Simulation summary

Y5Zn2Bi (I4/mcm), neutral Zn-on-Y antisite (14-fold site), 32-atom cell, from the pure elements by PBEsol → formation energy 0.30 eV
Zr₂TiSi₂ (100) (P4/mbm, No. 127), 6.8 Å slab by LDA → work function 3.73 eV
dicalcium cuprate (Immm, No. 71) by r2SCAN+D3(BJ)+SOC → density of states within about 0.4 eV of the Fermi level 0.122 states/eV per atom
Zn₃STe₂ (Imm2, No. 44) by r2SCAN+SOC (remark: doubtful: it includes the strain energy of another functional's geometry) → formation energy -0.66 eV/atom
ordered In₀.₆₂₅Ga₀.₃₇₅Se₀.₅S₀.₅ (P3m1, No. 156), Va_Ga× (site 2 of 3), supercell size: 48 atoms by r2SCAN+D3(BJ) (remark: doubtful: the moment doesn't fit the electron count, so bands are partly filled on this k-mesh) → calculated widest gap near the Fermi level 0.201 eV, calculated gap between filled and empty levels 0.000 eV
cubic dicalcium stannide (311) (Fm3̄m, No. 225), 11.3 Å slab by BEEF-vdW → work function 3.40 eV
In₈Sn (I4/mmm, No. 139) by PBEsol → density of states within about 0.2 eV of the Fermi level 0.438 states/eV per atom
Y₈PtSe₃S₄ (R3̄m, No. 166), Va_Y× (next to 3 S and 3 Se), 64-atom supercell, referenced to the pure elements by PBEsol (remark: doubtful) → formation energy 1.60 eV
SrGeP₂O₈ (C2/c, No. 15), Va_P×, 48-atom supercell, referenced to the pure elements by MACE-MPA-0 (machine-learned potential) → formation energy 11.89 eV
rhombohedral perovskite BiAlO₃ by DD-RSH-CAM → calculated widest gap near the Fermi level 4.761 eV, calculated gap between filled and empty levels 4.761 eV
Zr5Rh4Cu (P4/mmm), (110) surface, 9.3 Å film by PET-OMAD-S (machine-learned potential) → surface energy 1.49 J/m2
TiIrAl₂ (I4̄m2, No. 119) by PBEsol → density of states within about 0.2 eV of the Fermi level 0.461 states/eV per atom, mean Fermi velocity 4.392 10⁵ m/s
La₃CuSiS₇ (P6₃, No. 173), As_S (site 3 of 3), substituted fraction x = 1/28 by SevenNet-l3i5 (machine-learned potential) → substitution energy 2.24 eV
La₂PTe (R3̄m, No. 166), Hᵢ×, supercell size: 28 atoms by HSE06 → density of states within about 0.4 eV of the Fermi level 0.307 states/eV per atom
Pb₄GeTe₅ (112̄0) (R3̄m, No. 166), 4.5 Å slab by PBEsol → surface energy 0.26 J/m2
Y₅RhAu₄ (P4/mmm, No. 123), Va_Y× (site 2 of 3), supercell size: 40 atoms by HISS → density of states within about 0.4 eV of the Fermi level 0.505 states/eV per atom
Zr₆AlC₄ (P2₁/m, No. 11), Pb_Al, substituted fraction x = 1/4 by r²SCAN → substitution energy 0.14 eV
ordered Cd₀.₈Zn₀.₂Se (112̄0) (R3m, No. 160), 6.3 Å slab by optPBE-vdW → electron affinity 4.38 eV
KRuO3 (P21/c), (010) surface, 8.2 Å film by WC → largest spin moment on one atom 0.517 μB
Ti₅MnPt₆ (001) (Immm, No. 71), 5.9 Å slab by r²SCAN (remark: doubtful) → work function 4.40 eV
Ta2NbVO10 (Amm2), neutral O vacancy (site 2 of 6), 28-atom cell, from the pure elements by r²SCAN → formation energy 4.06 eV
La2Pt4NiGa3 (C222), Pb substituting for Ga (5-fold site), 1 in 9 by HSE06 → substitution energy 1.34 eV
Ni₃Fe₂Cu₃ (Cmmm, No. 65) by WC → density of states within about 0.4 eV of the Fermi level 0.954 states/eV per atom, spin polarisation near the Fermi level -68.33 %, largest spin moment on one atom 2.803 μB
Ga2PSb (I-42d), (110) surface, 8.2 Å film by HISS (remark: doubtful: it includes the strain energy of another functional's geometry) → surface energy 0.73 J/m2
lithium monoarsenide (100) (P2₁/c, No. 14), 10.2 Å slab by HSE06 → ionization potential 4.09 eV
Ru₂IrCo₄ (R3m, No. 160) by r²SCAN (remark: doubtful) → lowest optical phonon at the zone centre (negative if imaginary) 55.31 cm⁻¹
ordered Ge₀.₅Si₀.₅O₂ (Cc, No. 9) by r²SCAN → mean distance from Ge to its 4 nearest neighbours 1.734 Å
AgGaP₂Se₆ (P3̄1c, No. 163), isolated sheet, 2 ML by LDA → electron affinity 4.91 eV
CaV2O5 (P21/m), Cd substituting for V, 1 in 8 by r²SCAN → net spin moment of the cell 1 μB, largest spin moment on one atom 0.756 μB
ordered In₀.₇₅Ga₀.₂₅P₀.₅As₀.₅ (R3m, No. 160), Sb_P (site 1 of 4), substituted fraction x = 1/12 by SCAN+rVV10 (remark: doubtful: it includes the strain energy of another functional's geometry) → substitution energy 0.66 eV
Al2In2NPAs2 (Pmm2) by GAM → density of states within about 0.4 eV of the Fermi level 0.066 states/eV per atom, energy of mixing from In4NPAs2 and Al4NPAs2 in the Pmm2 structure 52.34 meV/atom
nickel metaborate (C2/c, No. 15) by r²SCAN (remark: not the ground state) → lattice constant a 9.252 Å, lattice constant b 5.510 Å, lattice constant c 4.418 Å, β of the conventional cell 108.4 ° [measured: a = 9.246, b = 5.523, c = 4.429 Å (diffraction structure determination, on the paper's own axes)]